r²SCAN predicts that CoVSi2 (P4/mmm, No. 123) has a volume of 11 Å³/atom.
As measured, unstrained H2ZnSO5 (C2/c) has a volume of 9.83 Å³/atom (diffraction). GGA-PBEsol gives H2ZnSO5 (P-1) (-3.6% biaxial strain in the (100) plane) a volume of 9 Å³/atom.
PET-OMat-S (machine-learned potential) predicts that Ni2GeSi (Pmn2_1, No. 31) (uniaxial strain ε = +1% along [010]) has a volume of 13 Å³/atom.
GGA-PBEsol gives TiTa (Pm-3m, No. 221) a volume of 17 Å³/atom.
SevenNet-l3i5 (machine-learned potential) gives InAl3O6 (Cm, No. 8) a volume of 10 Å³/atom.
GGA-PBEsol predicts that Ba2TiSnO6 (P4/mmm) (+3% biaxial strain in the (001) plane) has a volume of 14 Å³/atom.
r²SCAN gives InGa2P3 (I-4m2) a volume of 22 Å³/atom.
GGA-PBEsol gives LiVF4 (I4_1md, No. 109) a volume of 11 Å³/atom.
GGA-PBEsol gives Mg2Ni3Ga (R-3m, No. 166) a volume of 13 Å³/atom.
PET-OMAD-S (machine-learned potential) gives zinc-blende GeC a volume of 12 Å³/atom.
PET-OMat-S+D3(BJ) (machine-learned potential) predicts that SbTaBr8 (P2/m, No. 10) has a volume of 31 Å³/atom.
As measured, IrO2 (P42/mnm) has a volume of 10.68 Å³/atom (diffraction). r²SCAN gives pyrite-type IrO2 a volume of 10 Å³/atom.
MACE-MPA-0 (machine-learned potential) predicts that HfNb2TiO8 (Cmm2, No. 35) (uniaxial strain ε = -1.5% along [001]) has a volume of 12 Å³/atom.
Experiment gives SrCd2Sb2 (P-3m1) a volume of 30.04 Å³/atom (diffraction). GGA-PBE gives SrCd2Sb2 (P-3m1, No. 164) a volume of 31 Å³/atom.
rVV10 predicts that MoPtS3Se (Pm, No. 6) has a volume of 21 Å³/atom.
MACE-MPA-0 (machine-learned potential) predicts that ThZr2O6 (C2/m, No. 12) has a volume of 15 Å³/atom.
As measured, unstrained BiSe (Fm-3m) has a volume of 26.87 Å³/atom (diffraction). GFN1-xTB (tight binding) predicts that nevskite (BiSe) (+1% (0001) biaxial strain) has a volume of 27 Å³/atom.
GGA-PBEsol predicts that MgZn (Pm-3m) (at 7.5 GPa) has a volume of 16 Å³/atom.
GGA-PBE predicts that Li2TaVO6 (P4/m, No. 83) has a volume of 11 Å³/atom.
CHGNet 0.3.0 (machine-learned potential) gives V2CN (P-3m1, No. 164) (uniaxial strain ε = -2% along [0001]) a volume of 9 Å³/atom.
SevenNet-l3i5 (machine-learned potential) gives TaMo3 (Pmma, No. 51) a volume of 16 Å³/atom.
GGA-PBE gives LaCu2InO4 (C2/m, No. 12) (-2% (001) biaxial strain) a volume of 16 Å³/atom.
When CdTeMoO6 (P-421m) is measured, the volume is 14.05 Å³/atom (diffraction). PBE+D3(BJ) gives CdTeMoO6 (P-42_1m, No. 113) a volume of 14 Å³/atom.
PET-MAD-S 1.6 (machine-learned potential) predicts that Si3Ge5 (P-43m, No. 215) has a volume of 22 Å³/atom.